Calculated properties

Calculations on Sb$_{4}$Te$_{3}$Se$_{3}$ (Cm, no. 8) with rev-vdW-DF2 yield an atomic volume of 30 Å³/atom. Calculations on RbAlBr$_{4}$ (I4$_{1}$/a, no. 88) with r²SCAN yield an atomic volume of 36 Å³/atom. With GGA-PBE, we obtain for Tc$_{3}$CoSi$_{2}$ (P4/mmm, no. 123) an atomic volume of 13 Å³/atom. With r²SCAN, we obtain for NbZnAl$_{2}$ (P4/mmm, no. 123) an atomic volume of 15 Å³/atom. Calculations on AlSBr (Pnma) with r2SCAN+rVV10 yield an atomic volume of 25 Å³/atom. Calculations on LiAuS (Fddd, no. 70) with r2SCAN+D4 yield an atomic volume of 19 Å³/atom. Experiment gives it a volume of 18.69 Å³/atom (153 K, diffraction). Calculations on CsScF4 (P4/mmm) with r²SCAN yield an atomic volume of 19 Å³/atom. Calculations on ErZnGa (P6$_{3}$mc, no. 186) with r²SCAN yield an atomic volume of 19 Å³/atom. Calculations on NbO2(ClO2) (C2) with r2SCAN+rVV10 yield an atomic volume of 15 Å³/atom. Calculations on Te$_{2}$SO$_{7}$ (Pmn2$_{1}$, no. 31) with r2SCAN+D4 yield an atomic volume of 14 Å³/atom. In experiments on it, the volume is 14.33 Å³/atom (diffraction). Calculations on Nd$_{2}$SbTe$_{3}$ (Pccm, no. 49) with r2SCAN+rVV10 yield an atomic volume of 30 Å³/atom. Calculations on KLiAl$_{2}$S$_{4}$ (I$\bar{4}$, no. 82) with GGA-PBEsol yield an atomic volume of 22 Å³/atom.